Calculated properties

Q: What does rSCAN give for Fe3In in Pm-3m (with the lattice vectors of Pt3In)?
A: The density of states within about 0.2 eV of the Fermi level is 0.839 states/eV per atom, the mean Fermi velocity is 3.198 10⁵ m/s, the spin polarisation near the Fermi level is -61.43 % and the largest spin moment on one atom is 2.956 μB.

Task: estimate the SevenNet-l3i5 (machine-learned potential) result for an ultrathin sheet of GeBiInTe4 (biaxial in-plane strain ε = +0.5%).
Answer: energy relative to the unstrained cell 0.294 meV/atom and mean in-plane stress, positive in tension 0.402 N/m

Q: What does DFT (PBEsol) give for TaCrMo2N4 in P-6m2 (-0.75% strain applied along the [11-20] axis)?
A: The density of states within about 0.2 eV of the Fermi level is 0.462 states/eV per atom, the energy relative to the unstrained cell is 0.893 meV/atom and the uniaxial stress, positive in tension is -3.972 GPa.

Experiment gives K2Te3 (Pnma) a = 15.952, b = 10.343, c = 4.645 Å (diffraction, on the paper's own axes).
Task: estimate the DFT (PBEsol) result for K2Te3 (dipotassium tritelluride) in Pnma ((001) plane strained biaxially by +2.25%).
Answer: lattice constant a 16.41 Å, lattice constant b 10.38 Å, lattice constant c 4.348 Å, density 4.136 g/cm³, mean distance to the nearest neighbour 3.133 Å and shortest distance from K to its first shell of neighbours 3.527 Å

Q: What does DFT (PBE) give for Cd4SSeTe2 in Pm?
A: The lattice constant a is 7.767 Å, the lattice constant b is 4.487 Å, the lattice constant c is 7.775 Å, the density is 5.301 g/cm³, the mean distance to the nearest neighbour is 2.675 Å and the β of the conventional cell is 109.4 °.

Task: estimate the DFT (PBEsol) result for BaHfPCl in R3m.
Answer: computed band gap 0.00 eV

Q: What does PET-OMAD-S (machine-learned potential) give for TaWC2 in P4/mmm (ε_biax = +1.5% in the (001) plane, all other strains zero)?
A: The energy relative to the unstrained cell is 11.75 meV/atom and the mean in-plane stress, positive in tension is 11.40 GPa.

Q: What does DFT (PBEsol) give for ordered AlAs0.5Sb0.5 in P-4m2?
A: The formation energy is -0.24 eV per atom.

Q: What does SevenNet-0 (machine-learned potential) give for ScGa2AlO6 in R-3 (R-3 order with 100% unlike pairs)?
A: The formation energy is -2.54 eV per atom.

Q: What does PET-MAD-S 1.6 (machine-learned potential) give for ordered Sc0.5In0.5N in C2/m (ε_biax = -2.25% in the (001) plane, all other strains zero)?
A: The energy relative to the unstrained cell is 18.96 meV/atom and the mean in-plane stress, positive in tension is -12.03 GPa.

Q: What does DFT-LDA give for Mo2SSe2Te in Pm?
A: The hole mass (harmonic mean over directions) is 1.131 m_e.

Q: What does optB86b-vdW give for PtLi in Pm-3m (remark: without LO-TO splitting)?
A: The highest zone-center phonon is 441 cm⁻¹.

Q: What does DFT (PBE) give for Ti2CSi in Pmmn (at a pressure of 12 GPa)?
A: The density of states within about 0.2 eV of the Fermi level is 0.358 states/eV per atom.

Task: estimate the DFT (PBEsol) result for monoclinic strontium zinc tungstate (+0.75% strain applied along the [010] axis) (remark: doubtful).
Answer: electron effective mass 1.83 electron masses

Experimentally, unstrained ScNbO4 (monoclinic wolframite-type, P2/c) has a band gap of 4.8 eV (powder, UV-vis diffuse reflectance).
Task: estimate the DFT (PBE) result for ScNbO4 (scandium orthoniobate) in P-4m2 (with the lattice vectors of YNbO4).
Answer: computed smallest direct gap 1.885 eV

Experiment gives Ba2SiO4 (Pnma) a = 7.513, b = 5.772, c = 10.225 Å (diffraction, on the paper's own axes). Experiment gives Ba2SiO4 (Pnma) at ambient pressure a density of 5.48 g/cm³ (Eu2+-activated phosphor).
Task: estimate the DFT (PBEsol) result for orthorhombic dibarium silicate (at a pressure of 8 GPa).
Answer: lattice constant a 7.366 Å, lattice constant b 5.591 Å, lattice constant c 9.870 Å, density 5.993 g/cm³, mean distance to the nearest neighbour 1.911 Å and shortest distance from Ba to its first shell of neighbours 2.605 Å

Task: estimate the r2SCAN meta-GGA result for TaNbCN in Pmm2.
Answer: density of states within about 0.2 eV of the Fermi level 0.513 states/eV per atom

Q: What does PBE+D3(BJ) give for MoReS3Se in Pmm2?
A: The volume is 17.6 Å³ per atom.

Q: What does DFT (PBEsol) give for ordered Hf0.5Zr0.5N in P-6m2 (ε_biax = -3.6% in the (0001) plane, all other strains zero)?
A: The lowest optical phonon at the zone centre (negative if imaginary) is 181.3 cm⁻¹.

Q: What does TPSS give for an ultrathin sheet of BiSbSTe2?
A: The computed band gap is 0.82 eV.

Task: estimate the DFT (PBEsol) result for Co3Pt in Pm-3m (at 10 GPa).
Answer: lowest optical phonon at the zone centre (negative if imaginary) 135.2 cm⁻¹

Task: estimate the r2SCAN meta-GGA result for Ga2S2Te in I41md.
Answer: electron effective mass 0.43 electron masses

Task: estimate the LDA (VWN) result for Ti2Se2STe in P3m1.
Answer: computed band gap 0.00 eV

Q: What does r2SCAN meta-GGA give for vacancy-ordered double perovskite potassium hexabromostannate(IV) in Fm-3m ((001) plane strained biaxially by +0.8%)?
A: The computed band gap is 1.60 eV.

Task: estimate the PBE+D3(BJ) result for Al2NP in P3m1.
Answer: volume 13.5 Å³ per atom

Task: estimate the PET-MAD-S 1.6 (machine-learned potential) result for Ta2WMo2 in C2/m ((001) plane strained biaxially by +1%).
Answer: energy relative to the unstrained cell 3.008 meV/atom and mean in-plane stress, positive in tension 2.905 GPa

Q: What does DFT (PBEsol) give for ordered Sn0.25Si0.25Ge0.5 in I-42d ((001) plane strained biaxially by -3%)?
A: The volume is 23.7 Å³ per atom.

Experiment gives Cu (Fm-3m) a shear modulus of 48.3 GPa (293 K, isotropic aggregate), a Young's modulus of 120 GPa (fcc), a C11 of 168 GPa (fcc, single crystal, 298 K), a C12 of 121.4 GPa (fcc) and a C44 of 75.7 GPa (fcc).
Task: estimate the GFN1-xTB (tight binding) result for fcc copper.
Answer: shear modulus (Hill average) 21.34 GPa, Young's modulus (Hill average) 58.27 GPa, elastic constant C11 89.45 GPa, elastic constant C12 63.40 GPa and elastic constant C44 29.70 GPa

Q: What does HSE03 give for VSn4S9Se in P3m1?
A: The largest spin moment on one atom is 1.696 μB.

Q: What does PET-OMAD-S (machine-learned potential) give for ordered W0.5Mo0.5O3 in P4/mmm (remark: without LO-TO splitting)?
A: The highest zone-center phonon is 934 cm⁻¹.

Q: What does r2SCAN meta-GGA give for NaPt3B in P6/mmm?
A: The density of states within about 0.2 eV of the Fermi level is 0.283 states/eV per atom.

Task: estimate the DFT (PBEsol) result for ZrRuGe2Si2 in C2 (-3% strain applied along the [010] axis).
Answer: volume 14.9 Å³ per atom